LaO3Ti (R-3c) by r2SCAN+U -> theoretical least direct gap 1.56 eV; vs measured: LaO3Ti (orthorhombic perovskite, Pnma): band gap = 0.2 eV (Mott gap)
O4PbU (C2/c) by DFT-r2SCAN -> mean Bader charge (Pb) 1.46 e, mean Bader charge (U) 3.02 e, mean Bader charge (O) -1.12 e
CaHf4N6 (Cmcm) by DFT-r2SCAN -> electrons per atom (filled shells, Hf 5d) 2.0, band centre from the valence band top (filled shells, Hf 5d) -3.04 eV, electrons per atom (filled shells, N 2p) 4.3, band centre from the valence band top (filled shells, N 2p) -2.38 eV
GdMnSe3Tl (Cmcm) by r2SCAN+rVV10 -> theoretical least direct gap 1.88 eV, theoretical band gap with spin-orbit coupling 1.73 eV
AlPtZn2 (P6_3/mmc) by DFT-r2SCAN -> formation energy -0.58 eV/atom
CrFeRh6 (P4/mmm) by DFT-r2SCAN -> electrons per atom (filled shells, Cr 3d) 4.9, band centre from the Fermi level (filled shells, Cr 3d) -2.33 eV, electrons per atom (filled shells, Fe 3d) 6.4, band centre from the Fermi level (filled shells, Fe 3d) -3.58 eV, electrons per atom (filled shells, Rh 4d) 8.2, band centre from the Fermi level (filled shells, Rh 4d) -2.99 eV
F6MnPb (Fm-3m) by DFT-HSE06 -> theoretical band gap 3.88 eV
Be2LiRh2 (P4/mbm) by DFT-r2SCAN -> volume 10.8 Å³/atom
O18Sc2Se6Sr3 (R-3c) by DFT-r2SCAN -> bulk over shear modulus 1.86, longitudinal sound speed 4.53 km/s, transverse sound speed 2.53 km/s, mean sound speed 2.82 km/s, Debye temperature 334 K, minimum lattice thermal conductivity 0.84 W/(m K)
AlPdSc4Zn2 (R-3m) by DFT-r2SCAN -> interband ε2 (3 eV) 11, interband ε2 (5 eV) 8.9
Cr6Ir5Ru (Immm) by DFT-r2SCAN -> plasma frequency 4.48 eV, rms Fermi velocity 2.81 ×10⁵ m/s, resistivity times mean free path 7.88 ×10⁻¹⁶ Ω m², lowest plasma frequency 4.13 eV, highest plasma frequency 4.84 eV, resistivity times mean free path along best axis 6.84 ×10⁻¹⁶ Ω m²
GaGeS (R-3m) by r2SCAN+rVV10 -> formation energy -0.47 eV/atom
NNbO (C2/m) by DFT-HSE06 -> theoretical least direct gap 2.89 eV, theoretical band gap with spin-orbit coupling 2.69 eV; vs measured: NNbO (P21/c): optical gap = 2.1 eV (at an unstated temperature, on a film), band gap = 2.1 eV (film)
sarcopside Fe3O8P2 (P2_1/c) by r2SCAN+U -> elastic constant (C11) 180 GPa, elastic constant (C12) 61.2 GPa, elastic constant (C13) 74.0 GPa, elastic constant (C22) 185 GPa, elastic constant (C23) 72.9 GPa, elastic constant (C33) 136 GPa
RbInZrF6 (P-31c) by DFT-r2SCAN -> field gradient Vzz (Rb) 1.34 ×10²¹ V/m², field gradient's asymmetry (Rb) 0.00, quadrupole coupling size (Rb) 4.34 MHz, highest NQR line (Rb) 2.17 MHz, field gradient Vzz (In) 3.57 ×10²¹ V/m², field gradient's asymmetry (In) 0.00
LaZrSn (I4/mmm) by DFT-r2SCAN -> shear modulus 37.6 GPa, Young's modulus 94.8 GPa, Poisson ratio 0.26, density 6.57 g/cm³, hydrostatic bulk modulus 66.1 GPa, universal anisotropy index 0.69